Simulation summary

crystal  space group  system  method  result  measured
SnAl₂O₅  Cmcm, orthorhombic  -0.8% biaxial strain parallel to (001)  MACE-MPA-0 (machine-learned potential)  strain energy per atom 1.306 meV per atom; mean in-plane stress σ∥ (positive = tensile) -2.339 GPa  -
NiSi  P6₃/mmc, hexagonal  -  GGA-PBEsol  atomic volume 12.4 Å^3/atom  NiSi (Pnma): volume 12.15 Å³/atom (diffraction)
HfZn₂GeO₆  R3, rhombohedral  using the Zn₂HfSnO₆ cell parameters  GGA-PBEsol  average distance from each atom to its closest neighbor 1.985 Å; average distance from the Ge site to its 6 nearest neighbors 1.959 Å  -
Ti₃HfN₄  P4/mmm, tetragonal  +1.5% biaxial strain parallel to (100)  GGA-PBEsol  near-Fermi-level density of states (DOS, window half-width ≈ 0.2 eV) 0.424 states/eV per atom  -